A neutral selenium-on-tellurium antisite (site 1 of 2) in Cd6SSe3Te2 (space group Pm) (24 atoms/cell) was studied in HSE06, where its theoretical maximum gap around the Fermi energy equals 1.023 eV and its theoretical energy separation between the highest filled and lowest empty states equals 1.023 eV.
Ca2SnTe3 (space group C2/m) was studied in r2SCAN, where its theoretical maximum gap around the Fermi energy equals 1.359 eV and its theoretical energy separation between the highest filled and lowest empty states equals 1.359 eV.
ordered Cd0.4Zn0.6S0.2Se0.8 (space group R3m) was studied in r2SCAN, where its theoretical maximum gap around the Fermi energy equals 1.333 eV and its theoretical energy separation between the highest filled and lowest empty states equals 1.333 eV.
Substitutional rhenium on the copper site in triclinic CuWO4 (substituted fraction x = 1/4) was studied in r2SCAN+rVV10 (remark: not the ground state), where its theoretical maximum gap around the Fermi energy equals 0.417 eV and its theoretical energy separation between the highest filled and lowest empty states equals 0.000 eV. Experiment gives undoped CuWO4 (triclinic, wolframite-related, P-1) a band gap of 2.3 eV (300 K, optical absorption).
BaPbHf2O6 (space group Amm2) was studied in LDA, where its theoretical maximum gap around the Fermi energy equals 3.593 eV and its theoretical energy separation between the highest filled and lowest empty states equals 3.593 eV.
A neutral native zinc interstitial in ordered Cd0.375Zn0.625S0.5Se0.5 (space group P3m1) (48 atoms/cell) was studied in HSE06, where its theoretical maximum gap around the Fermi energy equals 0.930 eV and its theoretical energy separation between the highest filled and lowest empty states equals 0.918 eV.
Na2SrO2 (space group P-3m1) was studied in PBEsol+D3(BJ), where its theoretical maximum gap around the Fermi energy equals 2.712 eV and its theoretical energy separation between the highest filled and lowest empty states equals 2.712 eV.
Substitutional ruthenium on the germanium site in MgGeO3 ilmenite (substituted fraction x = 1/8) was studied in r2SCAN-L, where its theoretical maximum gap around the Fermi energy equals 1.800 eV and its theoretical energy separation between the highest filled and lowest empty states equals 0.560 eV. As measured, undoped MgGeO3 (Pbca) has an optical gap of 5.68 eV (polycrystal, 295 K, diffuse reflectance).
Substitutional chlorine on the fluorine site (site 1 of 3) in ZnInF5 (space group C2/c) (substituted fraction x = 1/20) was studied in HSE06, where its theoretical maximum gap around the Fermi energy equals 5.061 eV and its theoretical energy separation between the highest filled and lowest empty states equals 5.061 eV.
Within optB88-vdW+SOC, PbVAsO6 (space group P312) is found to have a theoretical maximum gap around the Fermi energy of 0.389 eV and a theoretical energy separation between the highest filled and lowest empty states of 0.389 eV.
ordered In0.25Ga0.75P0.5As0.5 (space group R3m) was studied in HSE06, where its theoretical maximum gap around the Fermi energy equals 1.036 eV and its theoretical energy separation between the highest filled and lowest empty states equals 1.036 eV.
orthorhombic CuGeO3 (space group Pmma) was studied in r2SCANh (remark: not the ground state), where its theoretical maximum gap around the Fermi energy equals 2.569 eV, its theoretical energy separation between the highest filled and lowest empty states equals 2.569 eV and its largest on-site spin moment equals 0.755 Bohr magnetons. Measurements on CuGeO3 (Pmma) find an optical gap of 3.5 eV (roughly, at an unstated temperature, from the absorption edge).
Cl substituting for S (site 1 of 5) in CdZn5S5Se (space group Cm) (1 in 15) was studied in PBEsol, where its theoretical maximum gap around the Fermi energy equals 1.060 eV and its theoretical energy separation between the highest filled and lowest empty states equals 0.000 eV.
Within r2SCAN, an ultrathin sheet of AgAuCl4 is found to have a theoretical maximum gap around the Fermi energy of 1.110 eV and a theoretical energy separation between the highest filled and lowest empty states of 1.110 eV.
SnGe5Si8 (space group Cm) was studied in HSE06, where its theoretical maximum gap around the Fermi energy equals 0.740 eV and its theoretical energy separation between the highest filled and lowest empty states equals 0.740 eV.
Within HSE06, substitutional chlorine on the oxygen site (4-fold site) in ZnVO3 (space group Cmcm) (substituted fraction x = 1/18) (remark: doubtful) is found to have a theoretical maximum gap around the Fermi energy of 1.554 eV.